ordered Ga0.25Al0.75N in P3m1
functional: PBEsol
average volume per atom: 10.7 Å³ per atom

V2W3C5 in P-6m2
functional: r2SCAN+SOC
average volume per atom: 10.0 Å³ per atom

Ga3In3Sc2N8 in P3m1
functional: r2SCAN
average volume per atom: 13.7 Å³ per atom

CoCuAl2 in Fm-3m
functional: SCAN
average volume per atom: 11.9 Å³ per atom

Pt3ZrSi2 in P6/mmm
functional: AM05
average volume per atom: 15.9 Å³ per atom

MgHf2Au3 in P4/mmm
functional: SevenNet-l3i5 (machine-learned potential)
average volume per atom: 19.3 Å³ per atom

Au2CuY in I4/mmm
functional: r2SCAN
average volume per atom: 19.0 Å³ per atom

ordered Mg0.5Zn0.5O in P4/mmm, 1 + 1 superlattice
functional: rigid-ion Morse (force field)
average volume per atom: 9.3 Å³ per atom

HfCu2BaS4 in I222, -2.4% uniaxial strain along [100]
functional: PBEsol
average volume per atom: 22.5 Å³ per atom

TiWTa2 in Fm-3m
functional: HSE06
average volume per atom: 17.1 Å³ per atom

AlGaCu2Se4 in I-4
functional: LDA
average volume per atom: 20.9 Å³ per atom

Al4GaInP2As4 in Cm
functional: AM05
average volume per atom: 22.9 Å³ per atom

BaBiPO6 in P312
functional: r2SCAN+D3(BJ)-ATM
average volume per atom: 14.5 Å³ per atom

CaCl2-type PtO2
functional: WC
average volume per atom: 10.7 Å³ per atom

VTi2Si2Ge in Cmmm
functional: r2SCAN+rVV10
average volume per atom: 14.2 Å³ per atom

Cu6SnWSe7S in R3m
functional: HSE06
average volume per atom: 22.5 Å³ per atom

V2RuNiSn2 in I-42d
functional: MACE-MPA-0 (machine-learned potential)
average volume per atom: 17.8 Å³ per atom

Y3SiC in Pm-3m
functional: SevenNet-l3i5 (machine-learned potential)
average volume per atom: 22.8 Å³ per atom

BaNa2SiTe4 in I-42m
functional: PBEsol
average volume per atom: 33.8 Å³ per atom

Hf2GeN in P63/mmc, -1.2% biaxial strain in the (0001) plane
functional: SevenNet-l3i5 (machine-learned potential)
average volume per atom: 15.0 Å³ per atom

NaKRbCsS2 in Pmm2
functional: PBEsol
average volume per atom: 31.2 Å³ per atom

MgSe in P3m1
functional: AM05
average volume per atom: 27.0 Å³ per atom

Hg4CdSe2Te3 in I-4m2
functional: LDA
average volume per atom: 30.3 Å³ per atom

BiTeF in P3m1, -0.8% uniaxial strain along [11-20]
functional: rVV10
remark: doubtful: it relaxed to a cell whose proportions differ from the given one's by over 8%
average volume per atom: 25.8 Å³ per atom

Sc3AsS2 in P-3m1
functional: r2SCAN+SOC
average volume per atom: 18.6 Å³ per atom

LiO in C2/m
functional: HISS
average volume per atom: 8.7 Å³ per atom
lab value: LiO (P63/mmc): volume = 8.37 Å³/atom (diffraction)

InAgZr2 in Pmm2
functional: PBEsol
average volume per atom: 20.3 Å³ per atom

Sn4AuAg in P4/mmm
functional: rVV10
average volume per atom: 27.1 Å³ per atom

Ba2MgSeO6 in Fm-3m
functional: PET-OMAD-S (machine-learned potential)
average volume per atom: 12.5 Å³ per atom

PbCuRh2 in Fm-3m
functional: PBEsol
average volume per atom: 15.1 Å³ per atom

AlCuPt2 in I4/mmm
functional: GAM
average volume per atom: 14.2 Å³ per atom

SnSr4Te5 in I4/mmm
functional: r2SCAN
average volume per atom: 36.8 Å³ per atom